C5H4LiNO3S (P-1): theory against experiment

### Volume
| source | value | notes |
|---|---|---|
| r²SCAN+rVV10 | 10.52 Å³/atom | calculated |
| expt. | 10.97 Å³/atom | 293 K, diffraction |